We ran MACE-MPA-0 (machine-learned potential) on monoclinic tantalum niobium carbide TaNb7C8 (P2/m, monoclinic) and found that its lowest zone-center optical phonon frequency (negative if imaginary) is 95.79 1/cm.
When zinc-blende HfN (under biaxial strain of +1.2% in the (001) plane) is calculated with PET-MAD-S 1.6 (machine-learned potential), the cell volume per atom is 14.8 A^3/atom. In the lab, unstrained HfN (Fm-3m) shows a volume of 11.53 Å³/atom (diffraction).
We ran LDA on SrO (P63/mmc) (started as wurtzite) and found that its ΔE relative to the B1 phase is 94.24 meV atom⁻¹.
When orthorhombic SnSi2O6 (C222, orthorhombic) is calculated with rigid-ion Morse (force field), the cell volume per atom is 16.8 A^3/atom.